| compound | space group | case | theory | remark | result | measured |
|---|---|---|---|---|---|---|
| TiNbV2N4 | P3m1 | - | GGA-PBEsol | - | ΔHf -1.3 eV/atom | - |
| gallium(II) sulfide (GaS) | R-3m, No. 166 | - | rVV10 | - | lowest zone-centre optic mode frequency (negative when imaginary) 71.06 cm^-1; average κL at 300 K 17.25 W/mK; κL perpendicular to c at 300 K 24.60 W/mK; c-axis κ_lat at 300 K 2.568 W/mK; isotopically pure lattice thermal conductivity κ_pure at 300 K, averaged over x, y and z 18.08 W/mK | GaS (P63/mmc): thermal conductivity = 10 W/(m K) (single crystal, in the basal plane, 295 K, steady-state heat flow) |
| BiSbTe3 | Pmn21, No. 31 | - | r2SCAN+D3(BJ) | - | electron effective mass m* 0.23 m₀ | - |
| Rh3WTi2 | P4/mmm, No. 123 | - | vdW-DF3-opt1 | - | V/N 15 Å³ per atom | - |
| Fe5Ge | Cmmm | - | r²SCAN | - | net spin moment 2.2 Bohr magnetons per atom | - |
| MoZrS4 | R3m, No. 160 | - | r2SCAN+rVV10 | - | D(E) averaged from about 0.2 eV below to about 0.2 eV above EF 0.311 states/eV per atom | - |
| tantalum pentoxide (Ta2O5) | C2/m, No. 12 | +2% biaxial strain in the (100) plane | SevenNet-0 (machine-learned potential) | doubtful: it relaxed to a cell whose proportions differ from the given one's by over 8% | V/N 19 Å³ per atom | unstrained Ta2O5 (Pmmm): volume = 12.73 Å³/atom (diffraction) |
| InCsS2 | I-4m2, No. 119 | - | GGA-PBEsol | - | ΔHf -0.9 eV/atom | - |
| ordered Mg0.25Zn0.75Se0.5Te0.5 | P3m1, No. 156 | -3.6% biaxial strain in the (0001) plane | HSE | - | calculated minimum vertical band gap 1.514 eV; strain energy 22.55 meV per atom; avg. in-plane stress (+ = tension) -3.902 GPa | - |
| Co2ZrBa | P4/mmm, No. 123 | - | HSE | - | ΔHf 0.0 eV/atom | - |
| Zn6S4SeTe | P3m1 | - | LC-ωPBE | - | calculated minimum vertical band gap 5.893 eV | - |
| ScCu2CrN | P4/mmm, No. 123 | - | GAM | doubtful | V/N 14 Å³ per atom | - |
| ordered Zr2In0.5Ga0.5 | C2/m, No. 12 | - | optB88-vdW | - | ΔHf -0.3 eV/atom | - |
| CuMo2 | I4/mmm, No. 139 | - | HISS | - | D(E) averaged from about 0.2 eV below to about 0.2 eV above EF 0.762 states/eV per atom; average Fermi velocity 3.910 10⁵ m/s | - |
| Pd5Ti3 | P4/mmm, No. 123 | - | r²SCAN | - | D(E) averaged from about 0.2 eV below to about 0.2 eV above EF 0.621 states/eV per atom | - |
| ordered Hf0.25Ti0.75N | I4/mmm, No. 139 | - | HSE | - | V/N 10 Å³ per atom | - |